Computed values

Q: What does DFT-PBEsol give for Y<sub>4</sub>Hf<sub>3</sub>Zr<sub>3</sub>O<sub>18</sub> (Cm)?
A: The calculated band gap is 2.80 eV.

Task: estimate the BLYP result for LuLi<sub>6</sub>Se<sub>8</sub> (Fm-3m).
Answer: calculated band gap 0.00 eV

Task: estimate the DFT-HSE06 result for Ag<sub>2</sub>MgSiO<sub>4</sub> (I-4).
Answer: calculated band gap 2.36 eV

Task: estimate the rSCAN result for B<sub>5</sub>AlN<sub>4</sub>P<sub>2</sub> (R3) (-0.5% biaxial strain in the (0001) plane).
Answer: calculated band gap 2.65 eV

Task: estimate the HISS result for ReSnTeS<sub>2</sub>Se (Cm).
Answer: calculated band gap 0.00 eV

Task: estimate the DD-r²SCANH result for carbon disulfide (CS<sub>2</sub>) (Cmce) (at 0.5 GPa).
Answer: calculated band gap 5.28 eV

Q: What does v2-sregTM give for Y<sub>2</sub>CoPt (P4/mmm) (on the lattice of Y2CoNi)?
A: The calculated band gap is 0.00 eV.

Q: What does HSE03+SOC give for BaCuSO (Pmmm) (-0.75% uniaxial strain along [001])?
A: The calculated band gap is 0.00 eV.

Task: estimate the MS2 result for Ag<sub>3</sub>Ni<sub>2</sub>F<sub>7</sub> (I4/mmm) (at 16 GPa).
Answer: calculated band gap 0.39 eV

Q: What does DFT-HSE06 give for ZnBi<sub>2</sub>O<sub>6</sub> (Pnnm) (on the lattice of NiBi2O6)?
A: The calculated band gap is 0.79 eV.
As measured, unstrained ZnBi2O6 (P42/mnm) has an optical gap of 1.7 eV (diffuse reflectance).

Task: estimate the HISS+SOC result for NiPtGe<sub>2</sub> (P2<sub>1</sub>/m).
Answer: calculated band gap 0.00 eV

Task: estimate the TM result for Sn2Pb3Si3 (Amm2) (-1.5% biaxial strain in the (001) plane).
Answer: calculated band gap 0.00 eV

Q: What does DFT-r2SCAN give for Pb<sub>3</sub>Be<sub>2</sub>S<sub>5</sub> (I4/mmm)?
A: The calculated band gap is 0.71 eV.

Task: estimate the DFT-HSE06 result for Sc<sub>2</sub>Al<sub>3</sub>SiGe (P-1) (+3% biaxial strain in the (001) plane).
Answer: calculated band gap 0.00 eV

Q: What does r²SCAN0 give for BaZrO3 (I4/mcm)?
A: The calculated band gap is 5.87 eV.
As measured, BaZrO3 (Pm-3m) has a band gap of 4.97 eV (powder, 295 K, diffuse reflectance).

Task: estimate the r²SCAN+rVV10 result for Ag<sub>5</sub>In<sub>2</sub> (Cccm).
Answer: calculated band gap 0.00 eV